{"formula": "α-Sr2VO4", "xc": "PBEsol", "calculated bandgap energy [eV]": 0.0, "measured": "Sr2VO4 (I4/mmm): band gap 0.2 eV (film, optical conductivity)"}
{"formula": "Ti-Mn-Co compound TiMnCo6", "sg": "P4/mmm, #123", "case": "+0.5% biaxial strain in the (001) plane", "xc": "v2-sregTM", "net magnetization [μ_B/atom]": 0.8}
{"formula": "ordered In0.25Ga0.75As0.75Sb0.25", "sg": "P3m1, #156", "xc": "SOGGA", "heat of formation [eV atom⁻¹]": -0.2}
{"formula": "silver indium fluoride (Ag2InF5)", "sg": "Cmcm, #63", "case": "-1% biaxial strain in the (010) plane", "xc": "r2SCAN", "longest F–neighbour distance in the first coordination sphere [Å]": 2.404}
{"formula": "Sc-Co-Ag compound Sc4CoAg3", "sg": "P4/mmm, #123", "case": "+3.6% uniaxial strain along [001]", "xc": "BLYP", "density of electronic states g(E) within roughly 0.2 eV on either side of the Fermi level [states/eV per atom]": 0.917, "DOS spin polarization near E_F [%]": -2.84, "largest local spin magnetic moment μ_spin [Bohr magnetons]": 0.553}
{"formula": "ordered ZnS0.5Se0.25Te0.25", "sg": "Pm, #6", "case": "-2.4% biaxial strain in the (001) plane", "xc": "LDA", "m_h* (harmonic average over directions) [m₀]": 0.278}
{"formula": "CdIn4P4S", "sg": "R3m, #160", "xc": "HSE06", "heat of formation [eV atom⁻¹]": -0.4}
{"formula": "V-Ru-Ga compound VRuGa", "sg": "P63/mmc, #194", "xc": "HSE06", "mean atomic volume [Å³ per atom]": 13}
{"formula": "gamma-TiAl", "sg": "P4/mmm, #123", "case": "+1% uniaxial strain along [001]", "xc": "MACE-MPA-0 (machine-learned potential)", "mean atomic volume [Å³ per atom]": 16}
{"formula": "iron nickel hafnium oxide (FeNiHf2O6)", "sg": "R3, #146", "xc": "r2SCAN", "energy at which optical absorption first reaches 10 per micrometre [eV]": 4.327}
{"formula": "strontium lanthanum zinc silicide (SrLaZn2Si2)", "sg": "C2/c, #15", "xc": "r2SCAN", "calculated density [g cm⁻³]": 4.960, "mean nearest-neighbour (NN) spacing [Å]": 2.711, "a [Å]": 8.459, "cell length b [Å]": 14.64, "c [Å]": 8.941, "lattice parameter β (conventional cell) [°]": 90.15}
{"formula": "Ir-Cu-Ni compound Ir4CuNi3", "sg": "Pmm2, #25", "xc": "MACE-MPA-0 (machine-learned potential)", "energy relative to the ordered Fmm2 structure [meV atom⁻¹]": 2.493}
{"formula": "MnNi5", "sg": "P-62m", "xc": "LDA", "calculated bandgap energy [eV]": 0.0}
{"formula": "Sc2SbTe", "sg": "R-3m, #166", "xc": "r2SCAN", "mean atomic volume [Å³ per atom]": 26}
{"formula": "delafossite CuInO2", "sg": "R-3m, #166", "case": "-0.5% uniaxial strain along [1-100]", "xc": "SevenNet-l3i5+D3(BJ) (machine-learned potential)", "lowest optical phonon frequency at Γ (imaginary shown as negative) [cm^-1]": 120.1}
{"formula": "Ag-Cu-Ni-Sn compound AgCu4NiSn2", "sg": "Pm, #6", "xc": "LDA", "remark": "doubtful: it includes the strain energy of another functional's geometry", "heat of formation [eV atom⁻¹]": 0.0}
{"formula": "Mo6C5", "sg": "C2/m", "xc": "r2SCAN", "mean atomic volume [Å³ per atom]": 11}
{"formula": "Ba3PbO4", "sg": "Cmmm", "xc": "r2SCAN", "remark": "doubtful", "effective mass of electrons [m₀]": 0.60}
{"formula": "HfZr2VN4", "sg": "C2", "case": "no spin", "xc": "r2SCAN+rVV10", "density of electronic states g(E) within roughly 0.4 eV on either side of the Fermi level [states/eV per atom]": 0.450}
{"formula": "sodium cadmium bromide (Na2CdBr4)", "sg": "Cmmm, #65", "case": "-1.5% uniaxial strain along [001]", "xc": "Hartree-Fock", "energy at which optical absorption first reaches 10 per micrometre [eV]": 11.47, "spectral reflectance at 589 nm [%]": 4.036, "index of refraction at 589 nm": 1.503, "k at 589 nm": 0.000, "index of refraction at 193 nm": 1.571, "k at 193 nm": 0.000}
{"formula": "Mg14Si5O24", "sg": "Pbam", "case": "+2% biaxial strain in the (001) plane, other dimensions held", "xc": "r2SCAN", "elastic strain energy [meV atom⁻¹]": 9.152, "mean in-plane stress σ_∥ (positive = tensile) [GPa]": 7.187}
{"formula": "Ba3ScRu2O9", "sg": "P-3m1", "xc": "PBEsol", "heat of formation [eV atom⁻¹]": -2.4}
{"formula": "P", "sg": "Pa-3, #205", "xc": "v2-sregTM", "energy at which optical absorption first reaches 10 per micrometre [eV]": 2.456, "spectral reflectance at 589 nm [%]": 24.35, "index of refraction at 589 nm": 2.933, "k at 589 nm": 0.204, "index of refraction at 193 nm": 2.111, "k at 193 nm": 0.001, "measured": "P (white, I-43m): refractive index 2.093 (at 657 nm)"}
{"formula": "wurtzite InAs", "case": "+1.6% biaxial strain in the (10-10) plane", "xc": "SCAN+rVV10", "mean atomic volume [Å³ per atom]": 29, "measured": "unstrained InAs (F-43m): volume 27.79 Å³/atom (diffraction)"}